First-principles data

SevenNet-l3i5 (machine-learned potential) gives Co2Au2GaSb (P-6m2) a formation energy from the elements of 0.11 eV atom⁻¹.
As measured, AgGaO2 (Pna21) has a band gap of 2.19 eV (powder). DFT (r2SCAN) gives AgGaO2 (silver gallium oxide) (P3m1, trigonal) a calculated Eg (direct) of 1.821 eV.
AM05 predicts that Na2IrBr6 (Fm-3m) has a formation energy from the elements of -0.79 eV atom⁻¹.
TASK gives MnPd2Ag (P4/mmm) (at 16 GPa) a magnetic moment per atom of 1.15 μB/atom.
OFR2 predicts that Bi5SeS4 (Immm) has a calculated Eg of 0.00 eV.
DFT (PBEsol) gives intermetallic Au2Pd3NiIn2 (Amm2, orthorhombic) a DOS within ~0.2 eV of EF of 0.329 states/eV per atom, a modulus of rigidity (Hill average) of 49.81 GPa, a Young's modulus (Voigt–Reuss–Hill average) of 135.8 GPa, a Poisson's ratio νH in the Hill approximation of 0.363, a polycrystalline P-wave velocity of 4.202 km s⁻¹ and a polycrystalline shear wave velocity of 1.948 km s⁻¹.
Experiment gives unstrained UCo2Ge2 (I4/mmm) a volume of 15.81 Å³/atom (diffraction). DFT (PBEsol) gives UCo2Ge2 (uranium cobalt germanide) (I4/mmm, tetragonal) (+1.6% (001) biaxial strain) a volume per atom of 15.3 Å^3/atom.
PET-MAD-S 1.6 (machine-learned potential) predicts that Cs4RbKSb2 (cesium rubidium potassium antimonide) (P-6m2, hexagonal) has a volume per atom of 52.7 Å^3/atom.